According to hybrid DFT (HSE06), rhombohedral ZrAlK₃Br₁₀ (R3m, #160) has a theoretical least direct gap of 4.17 eV.
At the hybrid DFT (HSE06) level, rhombohedral ordered In₀.₂Al₀.₈P (R3m, #160) shows a theoretical least direct gap of 2.81 eV.
At the hybrid DFT (HSE06) level, orthorhombic BeSm₂SrO₅ (Pmc2₁, #26) (remark: 4f levels left out) shows a theoretical least direct gap of 5.58 eV.
According to DFT (r2SCAN), LiCaMgSiN3 (C2/m) has a density of 2.90 g/cm³, an energy above competing phases of 3 meV/atom and a cohesive energy of 4.69 eV/atom.
According to DFT (r2SCAN), MgPtAl2 (Cmcm) has a theoretical band gap of 0.00 eV.
According to DFT (PBE), monoclinic AlBC (P2₁/m, #11) has a magnetic moment of 0.00 μB/atom.
At the r2SCAN+rVV10 level, Sc₂CdS₄ thiospinel shows a density of 3.55 g/cm³, an energy above competing phases of -22 meV/atom and a cohesive energy of 4.98 eV/atom.
At the r2SCAN+rVV10 level, Ruddlesden–Popper Zr₂Ba₃O₇ shows a density of 6.14 g/cm³, an energy above competing phases of -1 meV/atom and a cohesive energy of 6.76 eV/atom.
According to hybrid DFT (HSE06), Th2N2Se (P-3m1) has a theoretical band gap of 2.34 eV.
At the r2SCAN+rVV10 level, trigonal Mn₂NiP₃O₉F₃ (P3̄m1, #164) shows a formation energy of -2.36 eV/atom.
According to hybrid DFT (HSE06), hexagonal Ho₂S₃ (holmium sesquisulfide) (P6₃22, #182) (remark: 4f levels left out) has a theoretical band gap of 2.02 eV. In the lab, Ho2S3 (monoclinic, P21/m) shows a band gap of 2.58 eV.
According to HSE06+D3, CoO (P63/mmc) has a largest atomic moment of 2.59 μB, a magnetisation of 0.00 T and a lead of parallel spins over the best other order of -91 meV per magnetic atom. In experiments on CoO (NaCl type), the ordered moment is 3.8 μB (for Co, low temperature, type 2 structure, moment 11.5 deg from [001], neutron diffraction).
At the DFT (r2SCAN) level, trigonal Ni₅MgLiSb₂ (P3m1, #156) shows a formation energy of -0.14 eV/atom.
At the DFT (r2SCAN) level, orthorhombic GePO₂F₅ (I2₁2₁2₁, #24) shows a magnetic moment of 0.00 μB/atom.
At the DFT (PBE) level, rhombohedral VCrO₃ (R3c, #161) shows a volume of 10.1 Å³/atom.
At the r2SCAN+rVV10 level, AuAl5Po8 (P-42m) shows a volume of 33.6 Å³/atom.
At the r2SCAN+rVV10 level, rhombohedral InSeF (R3m, #160) shows a formation energy of -1.53 eV/atom.
At the hybrid DFT (HSE06) level, Cs2AgBiF6 (Fm-3m) shows a theoretical least direct gap of 5.19 eV and a density of 5.45 g/cm³.
At the DFT (r2SCAN) level, cubic Pb₃Eu (Pm3̄m, #221) shows a volume of 30.0 Å³/atom. Measurements on it find a volume of 29.74 Å³/atom (diffraction).
According to DFT (r2SCAN), triclinic EuPSO₇ (P1, #1) has a density of 3.63 g/cm³, an energy above competing phases of 56 meV/atom and a cohesive energy of 5.09 eV/atom.
According to hybrid DFT (HSE06), monoclinic Te₃Cl₂ (tritellurium dichloride) (P2₁/c, #14) has a theoretical least direct gap of 1.40 eV. When it is measured, the band gap is 1.52 eV.
At the rev-vdW-DF2 level, rhombohedral Bi₂CaTe₂S₂ (R3̄m, #166) shows a formation energy of -0.84 eV/atom.
At the hybrid DFT (HSE06) level, tetragonal Tl₅Se₂I (I4/mcm, #140) shows a theoretical band gap of 1.03 eV.
At the PBE+U level, scheelite-type yttrium chromate(V) shows a volume of 12.0 Å³/atom. In experiments on YCrO4 (I41/amd), the volume is 13.17 Å³/atom (diffraction).
At the DFT (PBE) level, Se (R-3) shows a formation energy of 0.02 eV/atom. As measured, Se (amorphous, vitreous) has a formation enthalpy of 5 kJ/mol (298 K).
According to DFT (PBE), hexagonal AuSmGe (P6₃mc, #186) (remark: 4f moments left out) has a magnetic moment of 0.00 μB/atom.
At the r2SCAN+U level, Fe3CrO6 (Cmc21) shows a formation energy of -1.83 eV/atom.
At the HSE06+D3 level, monoclinic MgBrCl (magnesium chloride bromide) (P2/m, #10) shows a theoretical least direct gap of 6.27 eV, a density of 3.27 g/cm³ and an energy above competing phases of 6 meV/atom.
At the DFT (r2SCAN) level, tetragonal W₃P₂ (P4̄m2, #115) shows a shear modulus of 130 GPa and a Young's modulus of 335 GPa.
At the DFT (PBE) level, monoclinic ScRb₂Br₃Cl₂ (P2₁, #4) (non-spin-polarized) shows a density of 2.78 g/cm³ and a cohesive energy of 3.47 eV/atom.
At the r2SCAN+rVV10 level, trigonal SnY₂Cl₂ (P3̄m1, #164) shows a magnetic moment of 0.00 μB/atom.
At the DFT (r2SCAN) level, hexagonal CoW₅C₆ (P6̄2m, #189) (non-spin-polarized) shows a density of 14.38 g/cm³, a cohesive energy of 7.42 eV/atom and a states at Fermi level of 0.482 per eV per atom.